DFT results

According to r2SCAN+D3(BJ), Zr2NbTe2 (space group I4/mmm) (remark: without LO-TO splitting) has a highest-frequency Γ mode without LO–TO splitting of 231 cm-1.
At the PET-MAD-S 1.6 (machine-learned potential) level, FrAgF5 (space group C2/m) (remark: without LO-TO splitting) shows a highest-frequency Γ mode without LO–TO splitting of 612 cm-1.
According to r2SCAN+D3(BJ), TiTe2 (space group P6_3mc, No. 186) (remark: without LO-TO splitting) has a highest-frequency Γ mode without LO–TO splitting of 282 cm-1.
At the r2SCAN level, AgInTe2 (space group I-42d, No. 122) (at p = 2 GPa) (remark: without LO-TO splitting) shows a highest-frequency Γ mode without LO–TO splitting of 175 cm-1. Measurements on AgInTe2 (I-42d) at ambient pressure find a highest zone-centre phonon of 168 cm⁻¹ (far-infrared reflectivity).
At the PBEsol level, Al2AsSb (space group P-4m2, No. 115) (remark: without LO-TO splitting) shows a highest-frequency Γ mode without LO–TO splitting of 355 cm-1.
According to PBEsol, zinc-blende CoN (at p = 9 GPa) (remark: without LO-TO splitting) has a highest-frequency Γ mode without LO–TO splitting of 675 cm-1.
At the r2SCAN level, LiNbO3-type MgTiO3 (remark: without LO-TO splitting) shows a highest-frequency Γ mode without LO–TO splitting of 793 cm-1. In experiments on MgTiO3 (R-3), the highest zone-centre phonon is 714 cm⁻¹ (powder, 293 K, Raman spectroscopy).
According to rVV10, NbMoSe3Te (space group P3m1) (-3% biaxial strain in the (0001) plane) (remark: without LO-TO splitting) has a highest-frequency Γ mode without LO–TO splitting of 299 cm-1.